Measurements on SiSe2 (Ibam) find a volume of 28.28 Å³/atom (diffraction). silicon diselenide (I-42d) was studied in PET-MAD-S 1.6+D3(BJ) (machine-learned potential), where its volume equals 25.3 Å³ per atom.
ordered Ba₂Sn₀.₇₅Ge₀.₂₅P₂ (P1) (-1.6% (001) biaxial strain) was studied in PET-OMat-S (machine-learned potential), where its energy relative to the unstrained cell equals 3.495 meV/atom and its mean in-plane stress, positive in tension equals -1.134 GPa.
YbCo₂Ga₂ (I4/mmm) (-2% (001) biaxial strain) was studied in mBEEF, where its volume equals 15.5 Å³ per atom.
PdAl (P2₁3) was studied in HISS+SOC, where its volume equals 14.3 Å³ per atom.
Within r2SCAN, Ga2Se2Te (I41md) (-0.5% biaxial strain in the (100) plane) (remark: doubtful) is found to have an electron effective mass of 0.40 electron masses.
Within SevenNet-l3i5 (machine-learned potential), Au3AsO6 (Cmmm) (remark: without LO-TO splitting) is found to have a highest zone-center phonon of 579 cm⁻¹.
Within PBEsol+SOC, FeRhAu (P4/nmm) is found to have a density of states within about 0.2 eV of the Fermi level of 1.007 states/eV per atom, a largest spin moment on one atom of 2.742 μB and a largest orbital moment on one atom, in size of 0.052 μB.
ZrPtS4 (P2/m) (+1% biaxial strain in the (100) plane) was studied in r2SCAN+D3(BJ), where its electron effective mass equals 0.46 electron masses.
CaIr₂In₂ (P2₁/m) was studied in rMS-RPBEl, where its density of states within about 0.2 eV of the Fermi level equals 0.517 states/eV per atom and its energy relative to the Fmmm structure equals 55.90 meV/atom.
LuCuP₂ (P4/nmm) was studied in AM05, where its density of states within about 0.2 eV of the Fermi level equals 0.201 states/eV per atom.
CsScH₂P₂O₈ (P2₁/c) was studied in HSEsol+SOC, where its calculated smallest direct gap equals 7.091 eV.
Within HSE06, ordered Cd₀.₂₅Hg₀.₇₅S (P-43m) is found to have a calculated band gap of 0.78 eV.